{"compound": "Sc8Ru6CoRh", "space_group": "Cmmm, #65", "method": "r²SCAN", "DOS near E_F (about ±0.4 eV) [states/eV per atom]": 0.682, "mixing energy relative to Sc4Ru3Co and Sc4Ru3Rh in the I4/mmm structure [meV atom⁻¹]": 0.317}
{"compound": "(11-20) SrRuOsO6 surface", "space_group": "P312, #149", "system": "10.5 Å thick film", "method": "GGA-PBEsol", "remark": "doubtful: the gap is so narrow that the bands may be crossed or inverted", "calculated energy gap [eV]": 0.13}
{"compound": "NbW3S7Se", "space_group": "Cm, #8", "system": "neutral sulfur interstitial, supercell size: 24 atoms, reference: pure elements", "method": "r2SCAN+D3(BJ)-ATM", "remark": "doubtful: the cells may differ in a second way, such as a distortion that only some of them made, so their differences needn't come from the stated change", "energy of formation [eV]": 2.37}
{"compound": "ZrAgZnSn", "space_group": "Pmmm", "system": "Cd substituting for Sn, 1 in 8", "method": "r²SCAN", "substitution energy E_sub [eV]": 0.65}
{"compound": "(110) HgPb2Br4 surface", "space_group": "C2/m, #12", "system": "12.7 Å thick film", "method": "r²SCAN", "surface formation energy [J/m²]": 0.16}
{"compound": "Zn2Cr3O8", "space_group": "C2/m", "system": "(100) surface, 14.2 Å film", "method": "rMS-RPBEl", "work function Φ [eV]": 5.34}
{"compound": "MgLa2CBi", "space_group": "P4/mmm, #123", "system": "tin dopant on a magnesium site, 1 of 6 replaced", "method": "r²SCAN", "remark": "doubtful", "substitution energy E_sub [eV]": 0.54}
{"compound": "(110) IrIn3 surface", "space_group": "Pnma, #62", "system": "8.3 Å thick film", "method": "r2SCAN+SOC", "calculated energy gap [eV]": 0.00, "lab value": "bulk IrIn3 (P42/mnm): band gap = 0 eV (metallic, no gap)"}
{"compound": "(10-11) RhPd4 surface", "space_group": "R-3m, #166", "system": "9.4 Å thick film", "method": "r²SCAN", "work function Φ [eV]": 4.92}
{"compound": "MgLa2MnO6", "space_group": "R-3", "system": "(11-20) surface, 11.0 Å film", "method": "HSE", "calculated energy gap [eV]": 3.23}
{"compound": "Sr2AuGe3", "space_group": "Fmmm, #69", "system": "cadmium dopant on a gold site, 1 of 4 replaced", "method": "GGA-PBEsol", "substitution energy E_sub [eV]": 1.13}
{"compound": "Ag3CuAl2", "space_group": "P3m1, #156", "system": "zinc dopant on an aluminum site (site 2 of 2), 1 of 8 replaced", "method": "r²SCAN", "lattice parameter a [angstrom]": 2.866, "c [angstrom]": 13.35, "average of the 12 shortest interatomic distances from the doping site [angstrom]": 2.814, "ΔV/V (per-atom volumes) [%]": -0.410}
{"compound": "Ti2CoAl2", "space_group": "I4mm, #107", "system": "neutral aluminum-site vacancy (4-fold site), supercell size: 25 atoms, reference: pure elements", "method": "GGA-PBEsol", "energy of formation [eV]": 3.30}
{"compound": "Pb3O4", "space_group": "Pbam, #55", "system": "bromine dopant on a lead site (site 2 of 2), 1 of 12 replaced", "method": "GGA-PBEsol", "remark": "doubtful: the moment doesn't fit the electron count, so bands are partly filled on this k-mesh", "total magnetic moment per cell [Bohr magnetons]": 0.898, "max. atomic spin moment m_s [Bohr magnetons]": 0.136}
{"compound": "C14 HfFe2", "system": "niobium dopant on a hafnium site, 1 of 12 replaced", "method": "r²SCAN", "remark": "doubtful: it includes the strain energy of another functional's geometry", "substitution energy E_sub [eV]": 0.78}
{"compound": "La3Ag5Zn6", "space_group": "C2/m, #12", "system": "neutral lanthanum-site vacancy (18-fold site), supercell size: 28 atoms, reference: pure elements", "method": "PET-OMAD-S (machine-learned potential)", "energy of formation [eV]": 2.42}